{"compound": "Ba2Mg4Sn3Sb", "space_group": "P-4m2", "system": "Bi on the Sb site, 1 in 4", "method": "rev-vdW-DF2", "remark": "doubtful: it includes the strain energy of another functional's geometry", "substitution energy [eV]": 0.15}
{"compound": "LaZnAl", "space_group": "C2/m", "system": "(110) surface, 7.9 Å film", "method": "MACE-MPA-0 (machine-learned potential)", "surface energy per unit area [J m-2]": 1.13}
{"compound": "Mg3Pd4Al", "space_group": "I4/mmm", "system": "neutral Al antisite on the Pd site, 32-atom cell", "method": "r²SCAN", "largest displacement magnitude among host-lattice atoms [angstrom]": 0.127}
{"compound": "(11-20)-oriented NbIrCo surface", "space_group": "P63/mmc", "system": "8.4 Å film", "method": "r²SCAN", "work function [eV]": 4.65}
{"compound": "(11-20)-oriented LaCuS2 surface", "space_group": "P3m1", "system": "6.1 Å film", "method": "r²SCAN+rVV10", "E_vac − E_VBM [eV]": 4.18}
{"compound": "Ca2TeF2", "space_group": "I4/mmm", "system": "La on the Ca site, 1 in 10", "method": "rMS-RPBEl", "remark": "doubtful: it includes the strain energy of another functional's geometry", "substitution energy [eV]": 0.79}
{"compound": "(1 1 0)-oriented Zr3RuO surface", "space_group": "Cmcm", "system": "12.6 Å film", "method": "vdW-DF", "work function [eV]": 2.64}
{"compound": "Au6AgIn3", "space_group": "P21/m", "method": "PET-OMAD-S (machine-learned potential)", "bulk modulus B_0 [GPa]": 90}
{"compound": "(1 0 0)-oriented BaCrO4 surface", "space_group": "I41/amd", "system": "3.9 Å film", "method": "HSE06", "EA [eV]": 3.27}
{"compound": "Ce2Si7", "space_group": "Cmmm", "system": "Sn on the Si site (4-fold site), 1 in 28", "method": "r²SCAN", "a [angstrom]": 7.140, "b [angstrom]": 9.927, "unit-cell parameter c [angstrom]": 4.472, "average nearest-neighbor distance at the 4-coordinate dopant site [angstrom]": 2.725, "relative change in mean atomic volume [%]": 2.047}
{"compound": "InGaB2N4", "space_group": "I-42m", "system": "neutral Ga antisite on the In site, 72-atom cell, from the pure elements", "method": "r²SCAN", "ΔE_f [eV]": -2.33}
{"compound": "(0001)-oriented Cu3Sn surface", "space_group": "P63/mmc", "system": "4.2 Å film", "method": "LDA", "calculated band gap [eV]": 0.00, "experiment": "bulk Cu3Sn (phase not stated): band gap = 0 eV (a metal, no gap)"}
{"compound": "(11-20)-oriented Cd2Zn2Se3Te surface", "space_group": "R3m", "system": "6.3 Å film", "method": "r²SCAN", "E_vac − E_VBM [eV]": 5.74}
{"compound": "KZn2BO3Br2", "space_group": "R32", "method": "HSE06", "calculated width of the largest electronic gap close to E_F [eV]": 5.347, "calculated ε(lowest unoccupied) − ε(highest occupied) [eV]": 5.347, "experiment": "optical gap = 6.01 eV (UV absorption edge)"}
{"compound": "CuBiSF2", "space_group": "Cmcm", "system": "(110) surface, 14.7 Å film", "method": "AM05", "remark": "doubtful: it includes the strain energy of another functional's geometry", "surface energy per unit area [J m-2]": 0.43}
{"compound": "Mg3AuZn2", "space_group": "P4/mmm", "system": "(110) surface, 4.7 Å film", "method": "r²SCAN", "remark": "doubtful: the cells may differ in a second way, such as a distortion that only some of them made, so their differences needn't come from the stated change", "work function [eV]": 3.83}